We ran PET-OMat-S (machine-learned potential) on CrAs2 (P6_3/mmc) and found that its bulk modulus is 90 GPa.

We ran MS-PBEl on ordered Ta3Al0.5Ga0.5 (P-4m2) and found that its density of states within about 0.4 eV of the Fermi level is 1.129 states/eV per atom.

When C28H30O2S2 (P-1) (P = 2 GPa) is calculated with PET-MAD-S 1.6+D3(BJ) (machine-learned potential), the lowest optical phonon at the zone centre (negative if imaginary) is 48.79 cm⁻¹.

When ZrCrSi4C6 (Pmm2) (-3% uniaxial strain along [001]) is calculated with DFT (r2SCAN), the magnetic moment is 0.2 μB per atom.

We ran DFT (r2SCAN) on BaHOBr (P6_3mc) (cell parameters taken from SrHOBr) and found that its mean distance to the nearest neighbour is 1.824 Å and its mean distance from the Ba site to its 3 nearest neighbours is 2.548 Å.

When V2Re7 (P-3m1) ((0001) biaxial strain, ε = -2.4%) is calculated with DFT (r2SCAN) (remark: doubtful), the shortest distance from V to its first shell of neighbours is 2.584 Å.

When C5H8BrIN2OTe (P-1) is calculated with PBEsol+D3(BJ) (remark: doubtful), the electron effective mass is 4.00 electron masses.

When Fe3In4 (C2/m) (P = 12 GPa) is calculated with DFT-PBEsol, the longest distance from In to its first shell of neighbours is 2.824 Å and the change in volume is -11.56 %.

When ErCr2Ga2 (I4/mmm) is calculated with DFT-PBEsol, the volume is 17 Å³ per atom.

When Sr3Sc4O9 (R3) is calculated with BEEF-vdW, the calculated smallest direct gap is 3.952 eV.

When perovskite NdGaO3 is calculated with DFT-PBEsol, the largest spin moment on one atom is 2.831 μB. Measurements on it find an ordered moment of 1.1 μB (for Nd, powder neutron diffraction).

When LaF3 (P63/mmc) (+2% uniaxial strain along [0001]) is calculated with GW (G0W0 from PBEsol), the onset of strong absorption (10 per μm) is 10.96 eV, the reflectance at 589 nm is 5.038 %, the refractive index at 589 nm is 1.579, the extinction coefficient at 589 nm is 0.000, the refractive index at 193 nm is 1.655 and the extinction coefficient at 193 nm is 0.000. Measurements on unstrained LaF3 (P-3c1) find a refractive index of 1.639 (single crystal, at 325 nm, 300 K).

We ran hybrid DFT (HSE06) on Ta5Mn4Rh (P4/mmm) and found that its volume is 14 Å³ per atom.

When Mg4CuGa (I422) (at 8 GPa) is calculated with DFT-PBEsol, the reflectance at 589 nm is 80.16 %, the refractive index at 589 nm is 1.692, the extinction coefficient at 589 nm is 5.182, the refractive index at 193 nm is 0.352 and the extinction coefficient at 193 nm is 1.710.

When Hf8Ni4As3P (Cm) (-0.75% biaxial strain in the (001) plane) is calculated with PBEsol+DMFT, the calculated band gap is 0.0 eV.

When Ta4C3P (R-3m) is calculated with WC (remark: doubtful: it includes the strain energy of another functional's geometry), the formation energy is -0.7 eV per atom.

When MgBeZn2Se4 (C2) is calculated with hybrid DFT (HSE06), the calculated band gap is 3.2 eV.

When AlNi (C2/m) is calculated with SevenNet-0 (machine-learned potential), the volume is 13 Å³ per atom. When AlNi (Pm-3m) is measured, the volume is 11.96 Å³/atom (diffraction).

When Au2CdGeSe2Te2 (Fmm2) is calculated with SevenNet-0 (machine-learned potential), the volume is 30 Å³ per atom.

We ran PET-OMat-S (machine-learned potential) on Ti2Ir2Co2CdGa (P-4m2) and found that its bulk modulus is 188 GPa.

When KMnBr6 (R-3) is calculated with DFT (r2SCAN), the formation energy is -1.0 eV per atom.

We ran r2SCAN+rVV10 on ZnLa2MnO6 (R-3) and found that its formation energy is -3.0 eV per atom.

When ordered Mg0.25Cd0.25Hg0.5S (P4mm) is calculated with DFT (r2SCAN) (remark: doubtful), the formation energy is -0.6 eV per atom.

When C8H8BrNO2 (P2_1) (P = 1 GPa) is calculated with r2SCAN+D3(BJ), the lattice constant a is 3.707 Å, the lattice constant b is 9.025 Å, the lattice constant c is 11.59 Å, the density is 1.993 g/cm³, the mean distance to the nearest neighbour is 1.184 Å and the shortest distance from N to its first shell of neighbours is 1.008 Å. As measured, C8H8BrNO2 (P21) has a = 3.985, b = 9.108, c = 12.141 Å (single crystal, 296 K, single-crystal X-ray diffraction, on the paper's own axes).